First-principles data

alpha-AgAlO2
functional: rVV10
atomic volume: 11.5 Å^3/atom
experiment: AgAlO2 (P63/mmc): volume 11.09 Å³/atom (diffraction)

Y2RhSi (Amm2, no. 38)
functional: MACE-MPA-0 (machine-learned potential)
atomic volume: 22.2 Å^3/atom